Simulation summary

Q: What does r²SCAN give for K3Y(BO3)2 in P-3m1?
A: The E_form is -2.69 eV atom⁻¹.

Task: estimate the r2SCAN+rVV10 result for BeICl in C2/m.
Answer: E_form -1.14 eV atom⁻¹

Q: What does r²SCAN give for Ca4Bi3Sb in Pm-3m?
A: The density is 5.55 g/cm³, the energy relative to competing phases is 282 meV per atom, the E_coh per atom is 2.91 eV atom⁻¹ and the total density of states (TDOS) at E_F is 1.45 per eV per atom.

Q: What does PET-OMat, harmonic (on a structure that the potential relaxed and DFT didn't) give for TaH (tantalum monohydride) in Cmc2_1 (element: H)?
A: The lowest zone-center optical phonon frequency (MLIP, imaginary shown as negative) is 87 1/cm, the ML-potential frequency of the top Gamma-point phonon excluding the LO shift is 1381 1/cm, the lowest cell-doubling zone-boundary phonon frequency (MLIP, imaginary modes shown as negative) is 52 1/cm, the largest imaginary phonon frequency from a machine-learning potential (given as negative, 0 if none) is 0 1/cm, the maximum phonon frequency (machine-learning potential) is 1404 1/cm and the MLIP-predicted mean phonon wavenumber is 709 1/cm.

Q: What does r2SCAN+rVV10 give for Mg2AlTaO6 in R3?
A: The E_form is -3.17 eV atom⁻¹.

Q: What does r2SCAN+rVV10, averaged at 300 K give for LiCrS2 in I4_1/amd?
A: The mean hole effective mass m_h* is 0.90 m₀.

Task: estimate the rev-vdW-DF2 result for K2PdH4 in I4/mmm.
Answer: E_form -0.31 eV atom⁻¹

Q: What does r²SCAN give for Ba2UO4Se2 in C2/m?
A: The volume is 21.1 Å^3/atom.

Q: What does r²SCAN give for LiYS2 in R-3m?
A: The volume is 20.4 Å^3/atom.

Task: estimate the r2SCAN+rVV10 result for Cs2ZnSiTe4 in C2.
Answer: magnetic moment 0.00 Bohr magnetons per atom

Task: estimate the HSE result for PON (phosphorus oxynitride) in Pna2_1.
Answer: calculated lowest direct bandgap 6.72 eV

Task: estimate the GGA-PBE result for Ni2MnIn in Fm-3m.
Answer: site magnetic moment (max.) 3.54 μB, μ_0M_s 0.89 T, abs((N_↑ − N_↓)/(N_↑ + N_↓)) at E_F 33 % and lowest energy among non-FM spin configurations, referenced to FM 52 meV per magnetic atom
Measurements on it find an ordered moment of 3.7 μB (for Mn, 15 K, XMCD) and a saturation moment per atom of 1.11 μB (L21, spontaneous magnetisation at 4.2 or 5 K).

Q: What does GGA-PBEsol give for Hf2Ge in I4/mcm?
A: The resistivity anisotropy ρ_max/ρ_min is 2.70, the phonon contribution to the resistivity at T = 300 K along the best-conducting axis is 12.78 μΩ·cm, the square-wire resistivity ρ (w = 8 nm, T = 300 K) is 18.9 μΩ·cm, the Drude transport lifetime τ_tr at T = 300 K is 15.3 fs, the plasma frequency (PBEsol) is 3.81 eV and the electron-phonon resistivity at 77 K in the Ziman approximation is 3.81 μΩ·cm.

Task: estimate the HSE result for Hg2TaOF5 in P1.
Answer: calculated lowest direct bandgap 4.33 eV

Q: What does r2SCAN, from the optical spectrum give for BaCuSi in P63/mmc?
A: The Drude plasma energy ħω_p is 4.48 eV.

Task: estimate the r2SCAN+rVV10 result for YBr3(ClO2)2 in C2/m (remark: without LO-TO splitting).
Answer: maximum zone-center phonon frequency (no LO-TO splitting) 896 1/cm

Task: estimate the r²SCAN result for KNaTeS2 in Cmc2_1.
Answer: calculated lowest direct bandgap 1.10 eV

Task: estimate the r²SCAN result for LiRhF4 in Cmmm (temperature: 300).
Answer: relative weight of four-phonon processes in the scattering of heat-conducting phonons at 300 K (r2SCAN Boltzmann transport) 19 % and Λ_50 at 300 K (phonon BTE, r2SCAN) 17.7 nm

Q: What does r²SCAN give for Hg3As4O12 in P-31m?
A: The magnetic moment is 0.00 Bohr magnetons per atom.

Q: What does r²SCAN give for Tl2CuScCl6 in Fm-3m?
A: The m*_e along the lightest axis is 2.315 m₀, the maximum directional electron effective mass is 2.315 m₀, the electron effective mass for density of states calculations is 4.894 m₀, the vertical energy gap from the conduction band edge to the next band up is 0.22 eV, the hole effective mass in the lightest direction is 2.309 m₀ and the m_h* along the heaviest direction is 2.309 m₀.

Task: estimate the r²SCAN result for Pm3AgSnS7 in P6_3.
Answer: maximum thickness-mode coupling k_t² for longitudinal bulk acoustic waves 21.3 %, largest e_33 over all crystal orientations 1.51 C m⁻², maximum effective transverse piezoelectric coefficient e31,f 1.73 C m⁻², maximum energy harvesting figure of merit e31,f²/ε 15.2 GPa, d_h 18.6 pC/N and largest squared coupling factor of the thickness-shear mode 25.0 %

Task: estimate the r²SCAN result for Ca3BN3 in P4/mmm.
Answer: static ε_r 15.7

Task: estimate the phonons alone in r2SCAN, at 300 K result for CaNiAl9 in P6_3/mmc.
Answer: r2SCAN electron mean free path at 300 K 11.0 nm

Task: estimate the r2SCAN+rVV10 result for Na2O2 (sodium peroxide) in P4_2/mnm.
Answer: static ε_r 4.0